Calculated properties

Lu6CoBi2 (P-62m)
functional: PBEsol
incompressibility: 69 GPa

Sc5Bi2 (Pnma)
functional: PBEsol
volume: 25 A^3/atom

Ta4Ga2C (Pbam)
functional: r²SCAN
net magnetization: 0.0 Bohr magnetons per atom

Li2CdTiO4 (I-42m)
functional: HSE06
ΔHf: -2.3 eV per atom

calcite LuBO3 (R-3c)
functional: HSE06
total (electronic + ionic) dielectric constant: 11

B1 MgS
functional: DD-RSH-CAM
calculated Eg: 4.5 eV

Sb4SiSe4 (P-3m1)
functional: Meep, on r2SCAN+D4
WGP extinction ratio at 193 nm: 7.5 dB
wire-grid transmission for the passed polarisation at 193 nm: 22 %

GaAlN2 (Pna21)
functional: rev-vdW-DF2
net magnetization: 0.0 Bohr magnetons per atom

SrV2O6 (Pnma)
functional: Boltzmann equation in r2SCAN
off-diagonal share of the lattice thermal conductivity at 300 K from r2SCAN Boltzmann transport: 12.76 %
lattice thermal conductivity anisotropy ratio κ_max/κ_min at 300 K (BTE, r2SCAN): 3.75
r2SCAN BTE phonon thermal conductivity κph in the direction of poorest heat conduction at 300 K: 1.75 W/mK
mean phonon Γ/ω at 300 K (r2SCAN BTE): 2.31 %
average lattice thermal conductivity at 300 K from the Boltzmann transport equation with r2SCAN: 3.54 W/mK

α-SnS(1 0 0) (Pnma)
functional: r2SCAN+rVV10
ionisation energy: 4.6 eV
experimental value: ionisation energy 4.71 eV (single crystal, (100) face, XPS valence band edge and secondary electron cutoff)

Mg2CdTeS2 (Cmc21)
functional: DD-RSH-CAM with spin-orbit coupling
calculated Eg: 3.7 eV

Sr3Si2As4 (C2/c)
functional: r²SCAN
net magnetization: 0.0 Bohr magnetons per atom

Gd2HfO5 (Cmcm)
functional: r²SCAN
ΔHf: -3.7 eV per atom

Ag2HgSiSe2S2 (C2)
functional: HSE06
calculated Eg: 1.4 eV

ordered Mg0.2Hg0.8S (I-4m2)
functional: HSE06
calculated minimum direct energy gap: 0.96 eV

Ba2Ag2Sn (Immm)
functional: r²SCAN
elastic shear modulus: 17 GPa
modulus of elasticity: 45 GPa

A15 V3Ge (Pm-3n)
functional: PBEsol
mass per unit volume: 7.19 g/cm³
energy relative to the most stable decomposition products: -66 meV atom⁻¹
DOS at the Fermi level: 1.83 per eV per atom

CuZn2GaS4 (I-42m)
functional: HSE06
calculated Eg: 2.7 eV

CuV(PO4)2 (P21/m)
functional: r2SCAN+U
calculated minimum direct energy gap: 1.48 eV

pseudobrookite-type Sc2TiO5
functional: the Bethe-Salpeter equation (on r2SCAN's bands)
Bethe-Salpeter binding energy Eb of the first singlet exciton: 1.104 eV
energy separation from S1 to the first bright excitonic state: 27 meV
energy of the first non-dark singlet exciton relative to the lowest singlet: 27 meV
total oscillator strength of the lowest bright exciton: 0.13 per nm³
oscillator strength of the first bright exciton along its strongest polarization direction: 0.4 per nm³
exciton singlet–triplet splitting: 88.3 meV

Bi3AsS3 (P21/m)
functional: HSE06
calculated minimum direct energy gap: 0.75 eV

TmTaB4 (Pbam)
functional: r²SCAN
remark: 4f moments left out
net magnetization: 0.0 Bohr magnetons per atom

ZnGaPS (R3m)
functional: r²SCAN
maximum thickness-extensional electromechanical coupling k_t²: 0.0 %
maximum longitudinal piezoelectric coefficient d33: 0.5 pC/N
maximum longitudinal piezoelectric stress coefficient: 0.06 C m⁻²
maximum e31,f: 0.04 C m⁻²
piezoelectric voltage coefficient g33 along the direction of its maximum: 5.1 mV m/N
max. harvester FoM e31,f²/ε: 0.0 GPa

Re3Ni4 (I4/mmm)
functional: r²SCAN
volume: 12 A^3/atom

TaW7 (P4/mmm)
functional: r²SCAN
volume: 16 A^3/atom

BaSe2S (P21), temperature: 600, bands: hse06, doping: 19
functional: r2SCAN's bands fitted to HSE06's (with spin-orbit coupling)
HSE06+SOC band gap of the bands used (negative for band overlap): 2.04 eV

CaPd4Si3 (P4/mmm)
functional: G₀W₀@r2SCAN
excited-electron lifetime at 2 eV from one-shot GW: 5.9 fs
G0W0 electron inelastic scattering length at 2 eV: 5.6 nm
G0W0 electron inelastic scattering length at 5 eV: 1.3 nm
inelastic lifetime τ of 2 eV holes in the G0W0 approximation: 7.4 fs
G0W0 hole inelastic mean free path at 2 eV: 3.3 nm

Li4Sc2O5 (Cmmm)
functional: r²SCAN
mass per unit volume: 2.92 g/cm³
energy relative to the most stable decomposition products: 29 meV atom⁻¹
E_coh: 5.46 eV per atom

Y2AsBr2(0001) (P-3m1)
functional: r²SCAN
work function Φ: 3.8 eV

half-Heusler ZrIrSb
functional: r²SCAN
incompressibility: 162 GPa

Tm2O2S (P-3m1)
functional: Boltzmann equation in the hybrid HSE06
off-diagonal share of the lattice thermal conductivity at 300 K in an HSE06 BTE calculation: 0.68 %
κ_lat anisotropy (most conductive over least conductive direction) at T = 300 K in HSE06: 1.55
smallest eigenvalue of the HSE06 κl tensor at 300 K: 10.77 W/mK
mean phonon Γ/ω (HSE06, 300 K): 1.1 %
average κL at 300 K (HSE06, BTE): 14.68 W/mK

ZrFeAl (Amm2)
functional: r²SCAN
volume: 16 A^3/atom